First-principles data

With DFT-r2SCAN, we obtain for Na(NH3)I (P21/m) an electronic contribution to the dielectric constant of 2.76.

With DFT-HSE06, we obtain for monoclinic HgO (C2/c, monoclinic) a theoretical energy band gap of 2.48 eV. Measurements on HgO (montroydite, Pnma) find a band gap of 1.9 eV.

Calculations on hexagonal Al<sub>4</sub>C<sub>4</sub>Si (P6<sub>3</sub>mc, hexagonal) with DFT-r2SCAN yield a B<sub>0</sub> of 163 GPa. In experiments on it, the bulk modulus is 182 GPa (powder, 295 K, energy-dispersive synchrotron X-ray diffraction to 6 GPa).

Calculations on tetragonal Au<sub>2</sub>MoTi<sub>5</sub> (P-4m2, tetragonal) with r²SCAN+rVV10 yield a volumetric mass density of 9.40 g/cm³, an E<sub>hull</sub> (compound itself excluded from the hull) of 35 meV atom⁻¹, a cohesive energy of the solid of 5.12 eV per atom and an electronic density of states at the Fermi level N(E<sub>F</sub>) of 0.76 per eV per atom.

Calculations on orthorhombic Ag<sub>2</sub>GeS<sub>4</sub>Sr (I222, orthorhombic) with DFT-HSE06 yield a theoretical min. direct gap of 1.61 eV.

With DFT-PBEsol, we obtain for rhombohedral H<sub>4</sub>HfMg (R-3m, rhombohedral) a net transport spin polarization along the majority-spin direction of 0.0 %.

Calculations on triclinic Ga<sub>3</sub>NbO<sub>14</sub>Ra<sub>3</sub>Si<sub>2</sub> (P1, triclinic) with DFT-r2SCAN yield a cell volume per atom of 14.9 Å^3/atom.

Calculations on LiGeBr3 (R-3) with r²SCAN+rVV10 yield a static dielectric constant ε<sub>0</sub> of 16.3.

With r²SCAN+rVV10, we obtain for monoclinic Ag<sub>11</sub>Sb<sub>5</sub>Si<sub>6</sub>Te<sub>22</sub> (C2, monoclinic) a total magnetic moment per atom of 0.00 μ_B/atom.

Calculations on tetragonal Au<sub>4</sub>Ho (I4/m, tetragonal) with DFT-r2SCAN yield a cell volume per atom of 18.9 Å^3/atom. As measured, it has a volume of 18.48 Å³/atom (diffraction).

With DFT-r2SCAN, we obtain for tetragonal Ca<sub>2</sub>Na (I4/mmm, tetragonal) a volumetric mass density of 1.39 g/cm³, an E<sub>hull</sub> (compound itself excluded from the hull) of 49 meV atom⁻¹, a cohesive energy of the solid of 1.70 eV per atom and an electronic density of states at the Fermi level N(E<sub>F</sub>) of 0.90 per eV per atom.

With Boltzmann equation in PET-MAD, on a structure that the potential relaxed and DFT didn't, we obtain for rhombohedral NaO<sub>2</sub>Sc (R-3m, rhombohedral) (temperature: 300, grain: 20) a ratio of coherences' conductivity κ<sub>C</sub> to total lattice thermal conductivity at 300 K (Boltzmann equation, machine-learned force field) of 2 %, a relative weight of the four-phonon channel in the scattering of phonons that carry heat, from MLIP-based Boltzmann transport at 300 K of 11 %, a mean free path above which phonons carry half of the heat at 300 K (Boltzmann transport, machine-learned potential) of 13.5 nm and an average lattice thermal conductivity at 300 K for a grain size of 20 nm (BTE, machine-learning potential) of 6.38 W/mK.

With r²SCAN+rVV10, for the best-conducting or the mean polarisation, we obtain for orthorhombic B<sub>3</sub>C<sub>2</sub>Y<sub>2</sub> (Cmmm, orthorhombic) (remark: above a zero of ε1 at 2.00 eV that is too damped to count) a lowest plasmon excitation energy (polarization-averaged or polarized along the best-conducting direction) of 15.91 eV.

With DFT (LDA), we obtain for hexagonal BKOS (P-6, hexagonal) a volumetric mass density of 1.88 g/cm³.

With DFT-HSE06, we obtain for orthorhombic Br<sub>2</sub>Cl<sub>2</sub>S (Pmmn, orthorhombic) a theoretical energy band gap of 2.04 eV.

Calculations on rhombohedral BiCl<sub>6</sub>Cu<sub>2</sub>Na (R-3, rhombohedral) (temperature: 300) with PET-OMAD, anharmonic (SCPH) (on a structure that the potential relaxed and DFT didn't) yield a lowest static phonon frequency in the supercell at 300 K (SCPH, machine-learned potential) of 18 cm-1, a static frequency of the softest cell-doubling mode at 300 K (SCPH, machine-learned potential) of 21 cm-1, a static SCPH frequency of the lowest zone-center optical mode (when polar) at 300 K using an MLIP of 35 cm-1, an anharmonicity measure σ^A at 300 K (SCPH, MLIP) of 0.42, a vibrational free energy at 300 K from SCPH with a machine-learned potential of -52.4 meV atom⁻¹ and a temperature above which the structure is dynamically stable by SCPH with a machine-learning interatomic potential of 0.0 K.